NaOsO3 (Pnma) / HSEsol / stiffness matrix element C33: 289 GPa / stiffness matrix element C44: 79.0 GPa / stiffness matrix element C66: 83.5 GPa
spinel ZnCr2O4 / PBE+D3 / stiffness matrix element C33: 254 GPa / stiffness matrix element C44: 71.5 GPa / stiffness matrix element C66: 71.5 GPa
YAlO3 (Pnma) / DFT (LDA) / stiffness matrix element C33: 390 GPa / stiffness matrix element C44: 145 GPa / stiffness matrix element C66: 170 GPa
L12 Cu3Au (Pm-3m) / vdW-DF2 / stiffness matrix element C33: 115 GPa / stiffness matrix element C44: 32.6 GPa / stiffness matrix element C66: 32.6 GPa [lab value: C44 = 66.3 GPa (single crystal)]
dhcp La (P63/mmc) / r2SCAN0 / stiffness matrix element C33: 45.2 GPa / stiffness matrix element C44: 10.1 GPa / stiffness matrix element C66: 11.9 GPa
B2 TiCo / revPBE+D3 / stiffness matrix element C33: 277 GPa / stiffness matrix element C44: 81.1 GPa / stiffness matrix element C66: 81.1 GPa [lab value: C44 = 68 GPa (rectangular parallelepiped resonance)]
body-centered cubic K / DFT (PBEsol) / stiffness matrix element C33: 4.2 GPa / stiffness matrix element C44: 2.9 GPa / stiffness matrix element C66: 2.9 GPa [lab value: C44 = 1.9 GPa (cubic, single crystal, 298 K, adiabatic)]
AlB2-type MgB2 (P6/mmm) / HSE06+D3 / stiffness matrix element C33: 298 GPa / stiffness matrix element C44: 89.0 GPa / stiffness matrix element C66: 202 GPa